DFT results

| compound | space group | system | method | remark | result | measured |
|---|---|---|---|---|---|---|
| Co2InSb | C2/m | -1.5% biaxial strain in the (100) plane | PBEsol | - | density of states within about 0.2 eV of the Fermi energy 0.783 states/eV per atom; ΔE vs. the undeformed cell 5.700 meV per atom; mean biaxial stress (tension positive) -3.774 GPa | - |
| CdGeN<sub>2</sub> | R3m, no. 160 | keeping the CdSiN<sub>2</sub> lattice | PBE | - | calculated E<sub>g</sub> 0.00 eV | - |
| MnFePtNi | Pmmm, no. 47 | - | PBE | - | enthalpy of formation -0.15 eV/atom | - |
| Sr4Cl5F3 | P-43m | - | TPSS | - | calculated E<sub>g</sub> 5.70 eV | - |
| 2H-SiC | P6<sub>3</sub>mc, no. 186 | - | LDA | - | cell volume per atom 10.1 A^3/atom | volume 10.34 Å³/atom (diffraction) |
| Sc<sub>3</sub>GaO<sub>6</sub> | R3, no. 146 | keeping the In<sub>3</sub>GaO<sub>6</sub> lattice | PBEsol | - | hole effective mass m<sub>h</sub>* harmonically averaged over directions 1.163 m0 | - |
| AuAgO | F-43m, no. 216 | - | PBE | - | enthalpy of formation 0.45 eV/atom | - |
| Ge<sub>2</sub>ZrHfO<sub>6</sub> | Pmm2, no. 25 | - | MACE-MPA-0 (machine-learned potential) | without LO-TO splitting | highest-frequency Γ mode without LO–TO splitting 699 1/cm | - |